Computed values

PBEsol predicts that AlGaO3 (space group Pm) has a theoretical E_g of 2.8 eV. As measured, AlGaO3 (alloy, R-3c) has a band gap of 6.45 eV (film, XPS energy-loss onset).
PBE predicts that B substituting for Ge (next to 2 Ge and 2 Si) in Ge5Si (space group Cm, monoclinic) (biaxial ε_∥ = +1% on (001), doping level 1/25) (remark: doubtful: it includes the strain energy of another functional's geometry) has a substitution energy of 0.8 eV.
PBEsol gives MnP-type PtGe(1 0 0) surface (space group Pnma, orthorhombic) (11.6 Å thick film) (remark: doubtful: it includes the strain energy of another functional's geometry) a surface formation energy of 1.6 J m-2.
PW91 predicts that the (1 1 0) surface of gallium antimonide GaSb (8.8 Å thick film) has an EA of 3.9 eV. When the (110) surface of GaSb (F-43m) is measured, the electron affinity is 4.06 eV (single crystal, (110) face, photoelectric threshold minus gap).